Computed values

When Ag3AsS3 (R3c) is measured, the band gap is 1.85 eV (proustite, powder, diffuse reflectance spectroscopy). According to hybrid DFT (HSE06), silver thioarsenite (R3c) has a calculated energy band gap of 2.1 eV.
According to r2SCANh, half-Heusler TiRhSb has a calculated energy band gap of 1.5 eV.
In the lab, Ta3Sb (Pm-3n) shows a band gap of 0 eV (A15, a metal, no gap). According to DFT (r2SCAN), A15 Ta$_{3}$Sb has a calculated energy band gap of 0.0 eV.
According to DFT (r2SCAN), LaPdCuSi$_{2}$ (I-4m2) has a calculated energy band gap of 0.0 eV.
At the DFT (r2SCAN) level, FeSiB (C2/m) shows a calculated energy band gap of 0.0 eV.
At the hybrid DFT (HSE06) level, K4Mg3H10 (I4/mmm) shows a calculated energy band gap of 4.2 eV.
According to hybrid DFT (HSE06), Be2GeSiP4 (I-4) has a calculated energy band gap of 1.6 eV.
At the hybrid DFT (HSE06) level, Sb$_{16}$Te$_{3}$ (R-3m) shows a calculated energy band gap of 0.0 eV.
According to DFT (r2SCAN), AgCr$_{5}$S$_{8}$ (P2$_{1}$/m) has a calculated energy band gap of 0.7 eV.
At the hybrid DFT (HSE06) level, inverse spinel magnesium orthostannate (Imma) shows a calculated energy band gap of 4.5 eV.
At the hybrid DFT (HSE06) level, AlGeTe$_{3}$ (R-3) shows a calculated energy band gap of 1.7 eV.
At the DFT (r2SCAN) level, KBiO$_{2}$ (C2/c) shows a calculated energy band gap of 2.1 eV.